## hexagonal Mn₃Ge [P6₃/mmc, hexagonal], -1.2% biaxial strain parallel to (112̄0)
DFT-r2SCAN results
V/N: 14 A^3/atom

## MgCdZnWO₆ [R3, rhombohedral]
DFT-r2SCAN results
static dielectric constant κ: 23

## Mg₃S₂Se [Immm, orthorhombic]
r2SCAN+D3(BJ) results
V/N: 18 A^3/atom

## CsRbZnSe [F4̄3m, cubic]
DFT-r2SCAN results
remark: doubtful: two programs disagree under PBEsol
lowest optical phonon frequency at Γ (imaginary shown as negative): 47.64 cm^-1

## ordered Mg₀.₅Zn₀.₅Te [Pmn2₁, orthorhombic]
r2SCAN+SOC results
E_form: -0.8 eV per atom

## Be₂ZnSSe₂ [Cmc2₁, orthorhombic]
GW (G0W0@r2SCAN) results
calculated energy band gap: 4.6 eV

## ordered Cd₀.₅Zn₀.₅Se₀.₂₅Te₀.₇₅ [R3m, rhombohedral]
DFT-r2SCAN results
E_form: -0.6 eV per atom

## Ti₃O [R3̄c, rhombohedral]
DFT-r2SCAN results
remark: without LO-TO splitting
highest phonon wavenumber at q = 0 (without LO–TO splitting): 538 cm^-1

## ordered Zn₀.₅Mg₀.₅Se₀.₂₅Te₀.₇₅ [R3m, rhombohedral], lattice parameters set to Cd₂Mg₂SeTe₃ values
DFT-PBEsol results
remark: doubtful
ε_∞ (isotropic average): 7.158
direction-averaged n(0): 2.675

## LuCuSi [P6₃/mmc, hexagonal]
DFT-HSE06 results
density of states within about 0.2 eV of the Fermi energy: 0.221 states/eV per atom

## Hf2ZrCuN [P4/mmm], on the lattice of Hf2ZrAgN
DFT-r2SCAN results
density of states within about 0.2 eV of the Fermi energy: 0.430 states/eV per atom
Drude plasma energy ħω_p averaged over directions: 4.020 eV
intraband plasma energy for polarisation parallel to the basal plane: 3.931 eV
free-carrier plasma energy in the c direction: 4.192 eV
orientationally averaged ρλ figure of merit: 15.62 10⁻¹⁶ Ω m²
basal-plane resistivity scaling figure of merit (ρ_0λ): 16.09 10⁻¹⁶ Ω m²

## Y₃Ir₂Pd [P4/mmm, tetragonal]
DFT-PBEsol results
lowest optical phonon frequency at Γ (imaginary shown as negative): 61.86 cm^-1
c-axis ρ_e-ph at 300 K: 8.748 μΩ·cm
electron mean free path λ (300 K): 13.04 nm

## TaMo₅ [Cmmm, orthorhombic], -1% biaxial strain parallel to (001)
DFT-HSE06 results
lowest optical phonon frequency at Γ (imaginary shown as negative): 165.8 cm^-1

## cotunnite-type ZrO2 [Pnma]
DFT (LDA) results
calculated energy band gap: 2.8 eV
measured: ZrO2 (phase not stated): band gap 5.8 eV (indirect)

## β-MoB, +1.6% biaxial strain parallel to (001)
DFT-HSE06 results
V/N: 10 A^3/atom
measured: unstrained MoB (I41/amd): volume 10.23 Å³/atom (diffraction)

## Ta4SiC2As [P-6m2]
PET-OMat-S (machine-learned potential) results
E_form: -0.5 eV per atom

## HfNbSe2Te2 [P-3m1]
HSE06+D3(BJ) results
lowest optical phonon frequency at Γ (imaginary shown as negative): 36.96 cm^-1

## TaZrCN [Pmm2, orthorhombic]
DFT-PBEsol results
intrinsic resistivity at 300 K: 24 μΩ·cm

## Hf₄Cr [I4/m, tetragonal]
vdW-DF3-opt1 results
density of states within about 0.2 eV of the Fermi energy: 1.248 states/eV per atom

## La₂PtTe [R3̄m, rhombohedral]
DFT-r2SCAN results
density of states within about 0.2 eV of the Fermi energy: 0.566 states/eV per atom
⟨v_F⟩: 2.939 10⁵ m/s

## ordered Mg₂Ge₀.₅Sn₀.₅ [R3̄m, rhombohedral]
DFT (LDA) results
bulk modulus: 51 GPa

## BaMn₂Bi₂ [I4/mmm, tetragonal]
optB88-vdW results
V/N: 29 A^3/atom

## ordered Sc₀.₅In₀.₂₅Al₀.₂₅N [P2/m, monoclinic]
DFT-r2SCAN results
electron effective mass: 0.53 m₀

## RhNi [P4/mmm]
DFT-HSE06 results
density of states within about 0.2 eV of the Fermi energy: 0.861 states/eV per atom
⟨v_F⟩: 5.036 10⁵ m/s

## HfPtNiAl [F4̄3m, cubic]
SevenNet-l3i5 (machine-learned potential) results
remark: without LO-TO splitting
highest phonon wavenumber at q = 0 (without LO–TO splitting): 231 cm^-1

## CaFeO3 [Pm-3m], on the lattice of BaFeO3
r2SCAN+SOC results
net magnetic moment μ: 0.8 μB per atom

## Nb3VC2Si2 [Pm]
DFT-PBEsol results
remark: without LO-TO splitting
highest phonon wavenumber at q = 0 (without LO–TO splitting): 678 cm^-1

## w-InN, +3% shear, axes [11̄00] and [0001]
vdW-DF3-opt1 results
calculated energy band gap: 0.0 eV
measured: unstrained InN (P63mc): band gap 0.7 eV (approximate)

## ordered LiIn₀.₅Ga₀.₅S₂ [I4̄, tetragonal]
DFT-HSE06 results
V/N: 21 A^3/atom

## Cd₂B [P3̄m1, trigonal]
DFT-PBEsol results
density of states within about 0.2 eV of the Fermi energy: 0.300 states/eV per atom
Drude plasma energy ħω_p averaged over directions: 7.899 eV
intraband plasma energy for polarisation parallel to the basal plane: 8.285 eV
free-carrier plasma energy in the c direction: 7.066 eV
orientationally averaged ρλ figure of merit: 9.538 10⁻¹⁶ Ω m²
basal-plane resistivity scaling figure of merit (ρ_0λ): 8.699 10⁻¹⁶ Ω m²

## β-cristobalite SiO2 [I-42d]
GLLB-SC results
calculated energy band gap: 10.3 eV
measured: SiO2 (phase not stated): band gap 9.0 eV (300 K)

## BaMg4Ge3 [P4/mmm]
MS1 results
E_form: -0.4 eV per atom